Cs2Na2OAt2 [I4/mmm, No. 139] by r²SCAN (remark: without LO-TO splitting) → highest zone-center phonon 294 cm⁻¹
PNO2F6 [Cmmm, No. 65], external pressure of 2 GPa by HSE06+D3 → volume 11 Å³ per atom
MgCuGa [P-62m] by PBEsol → lowest optical phonon at the zone centre (negative if imaginary) 90.23 cm⁻¹, resistivity from phonons at 300 K (in the basal plane) 12.85 μΩ cm, resistivity from phonons at 300 K (along c) 8.400 μΩ cm, electron-phonon coupling constant λ 0.462, electrons' mean free path at 300 K 10.08 nm
CsPdO6Br [P312] by GW (G0W0 from HSE06) → calculated band gap 4.0 eV
scandium niobium silicide Sc2NbSi2 [P4/mbm, No. 127] by r²SCAN → density of states within about 0.2 eV of the Fermi level 0.719 states/eV per atom
CuZnVO4 [Cmcm] by PBEsol → elastic Debye temperature 435.6 K
lead cadmium selenide PbCd3Se4 [Cm, No. 8] by HSE06 → lattice constant a 15.74 Å, lattice constant b 4.416 Å, lattice constant c 7.255 Å, density 5.978 g/cm³, mean distance to the nearest neighbour 2.675 Å, β of the conventional cell 108.6 °
β-BeO, -1.2% isotropic strain within the (001) plane by HSE06 → calculated smallest direct gap 9.294 eV; vs measured: unstrained BeO (wurtzite, P63mc): band gap = 10.6 eV
ScNbRuFe intermetallic [F-43m, No. 216] by PBEsol (remark: without LO-TO splitting) → highest zone-center phonon 280 cm⁻¹
lead bismuth niobium oxide Pb2BiNbO6 [P4/mmm, No. 123] by r2SCAN+rVV10 → density of states within about 0.2 eV of the Fermi level 0.192 states/eV per atom
HfSi2C3 [P3m1, No. 156] by HSE06 (remark: doubtful) → electron effective mass 0.97 electron masses
cadmium mercury telluride CdHg3Te4 [Pmm2, No. 25] by r²SCAN → volume 35 Å³ per atom